First-principles data

crystal & symmetry & case & method & remark & result & measured \\
\hline
C18H16N4O2 & P-1 & 2 GPa & optB86b-vdW & doubtful & hole mass (harmonic mean over directions) 3.575 m_e & - \\
Li2MnSiSe4 & I-4 & - & GGA-PBEsol & - & hole mass (harmonic mean over directions) 1.402 m_e; largest spin moment on one atom 4.048 μB & - \\
PbHg3S2Se2 & Pmm2 & ordered variant in Amm2 & r²SCAN & - & hole mass (harmonic mean over directions) 1.795 m_e; energy relative to the Fmm2 order 9.764 meV/atom & - \\
half-Heusler TiNiGe & F-43m & +1.6% uniaxial strain along [111] & GGA-PBEsol & - & hole mass (harmonic mean over directions) 0.871 m_e; energy relative to the unstrained cell 2.715 meV/atom; uniaxial stress, positive in tension 3.847 GPa & - \\
C14H16Cl2N2O6 & P-1 & - & rVV10 & doubtful & hole mass (harmonic mean over directions) 4.399 m_e & - \\
3R-MoS2 & R3m & +4.5% shear strain between [1-100] and [0001] & r2SCAN+rVV10 & - & hole mass (harmonic mean over directions) 0.761 m_e & unstrained MoS2 (2H, P63/mmc): hole mass 0.8 m_e (in the basal plane, 20 K, ARPES) \\
Si4H8N2S2 & C2/c & - & rVV10 & - & hole mass (harmonic mean over directions) 4.717 m_e; shear modulus (Hill average) 5.48 GPa; Young's modulus (Hill average) 14.26 GPa; Poisson's ratio (Hill average) 0.302 & - \\
ThRhP & F-43m & - & GGA-PBEsol & doubtful & hole mass (harmonic mean over directions) 0.681 m_e & - \\
Be2Mg3Se2Te3 & R3m & +1% biaxial strain in the (0001) plane & r²SCAN & - & hole mass (harmonic mean over directions) 0.505 m_e; energy relative to the unstrained cell 1.442 meV/atom; mean in-plane stress, positive in tension 0.865 GPa & - \\
C6H6S6 & P21/c & +0.8% uniaxial strain along [010] & r2SCAN+D4 & doubtful & hole mass (harmonic mean over directions) 3.526 m_e & - \\
C6H7BrO3 & P1 & - & r²SCAN & doubtful & hole mass (harmonic mean over directions) 4.395 m_e & - \\
C4H10Se & P1 & - & rVV10 & - & hole mass (harmonic mean over directions) 4.905 m_e & - \\
BaAl2Fe2O7 & P63/m & at 4.5 GPa & GGA-PBEsol & doubtful: the gap is so narrow that the bands may be inverted & hole mass (harmonic mean over directions) 1.908 m_e & - \\
Ga2AlB2N5 & R3m & at 9 GPa & vdW-DF3-opt2 & - & hole mass (harmonic mean over directions) 0.740 m_e & - \\
Cd5HgS3Te3 & Cm & - & HLE17 & - & hole mass (harmonic mean over directions) 0.351 m_e & - \\
ordered Cs2SeTe0.5S1.5 & Cc & P1 configuration, 62% heteroatomic pairs & r²SCAN & - & hole mass (harmonic mean over directions) 2.954 m_e & - \\
ordered Cd0.8Mg0.2S & I-4m2 & - & TASK & - & hole mass (harmonic mean over directions) 0.558 m_e & - \\
Ge2SeTe & Pmn21 & - & r2SCAN+rVV10 & - & hole mass (harmonic mean over directions) 0.213 m_e & - \\
NaFeClBr3 & P1 & in the unit cell of AgFeClBr3 & GGA-PBEsol & doubtful & hole mass (harmonic mean over directions) 2.310 m_e & - \\
C5N4 & R3c & 1 GPa & HLE17 & doubtful & hole mass (harmonic mean over directions) 3.735 m_e & - \\
CuNCO & Cm & - & revTPSS & doubtful & hole mass (harmonic mean over directions) 3.460 m_e & - \\
SrGaTaO5 & C2/c & - & GGA-PBEsol & - & hole mass (harmonic mean over directions) 2.492 m_e; shear modulus (Hill average) 49.27 GPa; Young's modulus (Hill average) 129.0 GPa; Poisson's ratio (Hill average) 0.309; longitudinal speed of sound in a polycrystal 5.289 km/s & - \\
GaAlBAs2P & P1 & P1 order with 56% unlike pairs & r²SCAN & - & hole mass (harmonic mean over directions) 0.237 m_e; energy relative to the C2 order -0.380 meV/atom & - \\
C4H3Cl2NS & P21/c & at 3 GPa & TASK & - & hole mass (harmonic mean over directions) 1.928 m_e & - \\
Cs2KYBr6 & Fm-3m & +1.2% (001) biaxial strain & r2SCAN-L & doubtful & hole mass (harmonic mean over directions) 2.126 m_e & - \\
C5H5FBrN & P2_1/m & - & r2SCAN+D4 & doubtful & hole mass (harmonic mean over directions) 2.571 m_e & - \\
C10H8I2N2Pt & C2/c & 0.5 GPa & rVV10 & doubtful & hole mass (harmonic mean over directions) 2.498 m_e & - \\
CSe2 & P4_2/mnm & 3 GPa & r²SCAN & doubtful & hole mass (harmonic mean over directions) 0.573 m_e & - \\
Na3Sr3Sb2Bi & P-62m & - & rVV10+U+SOC & - & hole mass (harmonic mean over directions) 0.140 m_e & - \\
ZnTe & P6422 & - & GGA-PBEsol & - & hole mass (harmonic mean over directions) 0.106 m_e & ZnTe (F-43m): hole mass 0.6 m_e (300 K) \\
LiAgC2 & P-6m2 & -3% (0001) biaxial strain & MN15-L & - & hole mass (harmonic mean over directions) 1.216 m_e & - \\
ordered Y2Hf1.5Zr1.5O9 & Cm & 2.5 GPa & BEEF-vdW & - & hole mass (harmonic mean over directions) 1.398 m_e & - \\